Comparing methods with experiment: Debye temperature

BaMn2P2 (I4/mmm). Experiment gives 348 K (ThCr2Si2-type tetragonal, single crystal, calorimetric, low-temperature heat capacity). Calculations give 313 K with PBE0, 378 K with GGA-PBEsol and 368 K with DFT-LDA.

LuOs3B2 (P6/mmm). Measurements give 355 K (polycrystal, calorimetric, T^3 term of normal-state heat capacity) and 316 K (from the low-temperature heat capacity, on a polycrystal). Calculations give 408 K with r2SCAN meta-GGA.

UPt3 (P63/mmc). Measurements give 217 K (single crystal, from elastic constants, from ultrasonic sound velocities). Calculations give 192 K with r2SCAN meta-GGA.

Heusler ZrNi2Ga (Fm-3m). Experiment gives 300 K (Heusler, calorimetric, low-temperature specific heat). Calculations give 246 K with PET-OMAD-S (machine-learned potential).

alpha-quartz SiO2. In the lab it is 572 K (alpha-quartz, single crystal, 298 K, from elastic constants), 586 K (quartz, single crystal), 567 K (from elastic constants, from Voigt-Reuss-Hill speeds of measured elastic constants) and 574 K (low quartz, from elastic constants, from averaged shear and compressional velocities). Calculations give 569.8 K with SevenNet-0 (machine-learned potential), 562.2 K with GGA-PBE and 572 K with r2SCAN meta-GGA.

BaMn2Bi2 (I4/mmm). Experiment gives 165 K (ThCr2Si2-type tetragonal, single crystal, calorimetric, relaxation calorimetry). Calculations give 172 K with r2SCAN+rVV10.

epsilon-FeSi. Experiment gives 520 K, 494 K (epsilon, from Mössbauer f-factor, 300-850 K, Mössbauer spectroscopy), 515 K (calorimetric) and 680 K (B20, from elastic constants). Calculations give 684 K with r2SCAN meta-GGA, 651 K with HSE06 hybrid DFT and 733 K with DFT-LDA.

gamma-brass (Cu5Zn8). In the lab it is 433 K (calorimetric, heat capacity below 4.2 K). Calculations give 405 K with r2SCAN meta-GGA.

rutile CoF2. In the lab it is 428.1 K (rutile, 298 K, from elastic constants, from Hill average sound velocities at room temperature, resonance), 422.5 K (rutile, 298 K, from elastic constants, from Hill average sound velocities at room temperature, ultrasonic pulse) and 428 K (from elastic constants). Calculations give 396.7 K with GGA-PBE, 415.1 K with r2SCAN meta-GGA and 324.2 K with GGA-PBEsol.

ZrOs2 (P63/mmc). In the lab it is 346 K (polycrystal, calorimetric, low-temperature heat capacity). Calculations give 288.4 K with PET-OMAD-S (machine-learned potential), 326.1 K with GGA-PBEsol and 327 K with r2SCAN meta-GGA.

KBi2 (Fd-3m). Experiment gives 123.4 K (single crystal, calorimetric, low-temperature specific heat). Calculations give 110.5 K with MACE-MPA-0 (machine-learned potential), 131.6 K with PET-OMat-S (machine-learned potential) and 131 K with PET-OMAD-S (machine-learned potential).

La3Co4Sn13 (Pm-3n). Experiment gives 220 K (polycrystal, calorimetric, T³ term of low-temperature specific heat) and 268 K (cubic skutterudite-related (Remeika phase), ceramic, calorimetric, specific heat). Calculations give 287 K with r2SCAN meta-GGA.